Computed values

Compound	Space group	System	Method	Calculated band gap [eV]	lab value
Pb₄Sn₃S₆Se	Cm	-	hybrid DFT (HSE06)	0.44	-
TiRhCu₂	I4/mmm	+3% uniaxial strain along [100]	r2SCAN-L	0.00	-
SnPtSe₄	Imma	-	hybrid DFT (HSE06)	1.05	-
CsTaAs₂O₈	C2/m	-0.5% biaxial strain in the (010) plane	LC-ωPBE	10.78	-
Hf2CAs	P63/mmc	-	HISS	0.00	-
PbBeS₂	R3̄m	at 1.5 GPa	DFT (r2SCAN)	0.00	-
RhCo3	P-6m2	+0.5% uniaxial strain along [0001]	DFT-PBEsol	0.00	-
CuHg₂GaSe₄	Aem2	-	hybrid DFT (HSE06)	0.35	-
Al2B4As3PSb2	Cm	+1.5% uniaxial strain along [010]	DFT (r2SCAN)	0.62	-
ZnIn2SnSb4	Pmm2	-	HSEsol	0.00	-
Ba₂Ir₂Al₇Tl	P2/m	-	hybrid DFT (HSE06)	0.00	-
Mo₅Ag₃Ni₂	Cm	at 10 GPa	DFT-PBEsol	0.00	-
Hf2ScN	P63/mmc	-	AM05	0.00	-
ordered PbZr₀.₅Ti₀.₅O₃	Pmm2	-1.5% biaxial strain in the (001) plane	PBE0	4.12	-
ordered Al₀.₅In₀.₅SiTe₃	P312	-	r2SCAN+D3(BJ)	0.81	-
CGa₄Cl₆O	R3m	-	hybrid DFT (HSE06)	3.56	-
C₄N₅S₃	P1̄	at 1.5 GPa	r2SCAN+rVV10	0.00	-
delafossite PdCoO₂	-	-1% uniaxial strain along [0001]	hybrid DFT (HSE06)	0.00	unstrained PdCoO2 (delafossite, R-3m): band gap 0 eV (metallic, no gap)
Ta8Ru	I4/mmm	+3% biaxial strain in the (100) plane, other dimensions held	DFT (r2SCAN)	0.00	-
S	P21/c	-	HSE06+D3(BJ)	3.31	S (Fddd): band gap 2.65 eV (298 K)
PuNTe	P4/nmm	+3% biaxial strain in the (001) plane, other dimensions held	hybrid DFT (HSE06)	0.00	-
ScInSe₂	R3̄m	on the lattice of DyInSe2	hybrid DFT (HSE06)	0.91	-
LaPt4Si	Cmmm	-	DFT (r2SCAN)	0.00	-
BeCd₅S₄Te₂	P3m1	-	hybrid DFT (HSE06)	0.66	-